Calculated properties

PBEsol predicts that MgCaZnO$_{3}$ (P3m1) has a ρ of 3.627 g/cm³, an average nearest-neighbor distance ⟨d$_{NN}$⟩ of 2.006 Å, a lattice parameter a of 3.364 Å, a cell length c of 8.305 Å and a mean bond length between the Ca site and its 4 nearest neighbours of 2.177 Å.
PBEsol predicts that ordered CuCl$_{0.6}$Br$_{0.4}$ (Immm) (remark: doubtful: the gap is so narrow that the bands may be inverted) has a CBM effective mass of 0.22 m₀.
rev-vdW-DF2 predicts that B$_{2}$NP (P$\bar{6}$m2) has a m$_{h}$* (harmonic average over directions) of 0.122 m₀, an isotropic shear modulus μ (Hill approximation) of 45.31 GPa, a modulus of elasticity (Hill average) of 116.9 GPa, an elastic stiffness c11 of 439.1 GPa and an elastic stiffness c12 of 228.7 GPa.
PBE predicts that La$_{2}$TiFeO$_{6}$ (P4/mmm) has an electronic density of states near the Fermi level (within about 0.2 eV) of 0.331 states/eV per atom, a near-E$_{F}$ spin polarization of -38.70 % and a maximum site-projected spin moment of 2.779 μ_B.
r²SCAN predicts that Cs$_{2}$BaV$_{4}$O$_{12}$ (P4/mmm) (remark: doubtful) has a CBM effective mass of 2.46 m₀.
r²SCAN+SOC predicts that PdAu$_{4}$Cu$_{3}$Sn$_{4}$ (C2/m) (-3.6% uniaxial strain along [001]) has an electronic density of states near the Fermi level (within about 0.4 eV) of 0.319 states/eV per atom.
MACE-MPA-0 (machine-learned potential) predicts that cadmium gallium oxide spinel (-1% biaxial strain in the (001) plane) has a strain energy of 0.927 meV/atom and an average in-plane normal stress (+ tensile, − compressive) of -1.244 GPa.
PBE gives Ge$_{2}$N$_{2}$O (Cmc2$_{1}$) (+1.5% biaxial strain in the (001) plane, other dimensions held) a CBM effective mass of 0.30 m₀.
PET-OMat-S (machine-learned potential) predicts that BAlAsSb (R3m) (at 4 GPa) has a volume of 18.8 Å3/atom.
GFN1-xTB (tight binding) gives wurtzite Si$_{0.5}$Ge$_{0.5}$ (P6$_{3}$mc) (+1.5% biaxial strain in the (0001) plane) a calculated min. direct gap of 0.713 eV.
PBE predicts that L12 NbZn3 (Pm-3m) has a bulk modulus B of 120 GPa.
GFN1-xTB (tight binding) gives SnSi$_{5}$Ge$_{5}$C (Pm) (-1% uniaxial strain along [100]) a volume of 21.1 Å3/atom.
PBE predicts that a two-dimensional structure of NiClBr (remark: doubtful) has a VBM depth below vacuum of 5.71 eV.
PBEsol gives Cu$_{3}$GaN (Pm$\bar{3}$m) a wavenumber of the lowest-lying optical phonon at the Brillouin zone centre (negative if imaginary) of -44.53 cm^-1.
PBE gives ThCr2Si2-type LaCo2P2 (I4/mmm) a ρ of 6.616 g/cm³, an average nearest-neighbor distance ⟨d$_{NN}$⟩ of 2.400 Å, a lattice parameter a of 3.783 Å and a mean bond length between the P site and its 4 nearest neighbours of 2.215 Å. As measured, LaCo2P2 (I4/mmm) has a = 3.815, c = 11.04 Å.
r²SCAN gives simple cubic germanium an electronic density of states near the Fermi level (within about 0.2 eV) of 0.448 states/eV per atom, a mean magnitude of the group velocity on the Fermi surface of 14.44 10⁵ m/s, an isotropic shear modulus μ (Hill approximation) of 29.73 GPa, a modulus of elasticity (Hill average) of 79.24 GPa, an elastic stiffness c11 of 173.5 GPa and an elastic stiffness c12 of 31.72 GPa. In experiments on Ge (Fd-3m), the shear modulus is 54.5 GPa (isotropic aggregate from single-crystal elastic constants) and the Young's modulus is 130 GPa.
MACE-MPA-0 (machine-learned potential) predicts that Pb2FeTaO6 (P4/mmm) has a volume of 13.3 Å3/atom.
PBE gives AuSbSeTe (P3m1) (on the lattice of AgSbSeTe) an average nearest-neighbor distance ⟨d$_{NN}$⟩ of 2.942 Å and a mean bond length between the Au site and its 8 nearest neighbours of 3.069 Å.
GFN1-xTB (tight binding) predicts that ordered MoS$_{0.25}$Se$_{1.75}$ (Pm) (-2% uniaxial strain along [100]) (remark: doubtful: it relaxed to a cell whose proportions differ from the given one's by over 8%) has a volume of 19.7 Å3/atom.
rev-vdW-DF2 predicts that VSnPtSe$_{6}$ (P3m1) has a lattice parameter a of 3.719 Å, a cell length c of 16.93 Å, a ρ of 6.868 g/cm³, an average nearest-neighbor distance ⟨d$_{NN}$⟩ of 2.596 Å, a shortest V–neighbor distance in the first coordination shell of 2.551 Å and a d$_{max}$ from V to its first coordination shell of 2.572 Å.
PBEsol predicts that δ-AuSn (P63/mmc) has a wavenumber of the lowest-lying optical phonon at the Brillouin zone centre (negative if imaginary) of 53.68 cm^-1.
GW (G0W0@PBEsol) gives NiAs-type baria (P6$_{3}$/mmc) (+1% biaxial strain in the (0001) plane, other dimensions held) a calculated E$_{g}$ of 3.65 eV. When unstrained BaO (Fm-3m) is measured, the band gap is 3.8 eV.
LDA predicts that elemental iron (Fe) (I4/mmm) (remark: doubtful) has a net magnetization of 0.00 Bohr magnetons per atom. Measurements on Fe (bct, I4/mmm) find a saturation moment per atom of 2.2 μB (40 K, 0.8 nm film on MgO(001), Au capped, polarised neutron reflection).
PBEsol predicts that CoNi$_{2}$Si$_{6}$ (I4/mmm) has a volume of 12.7 Å3/atom.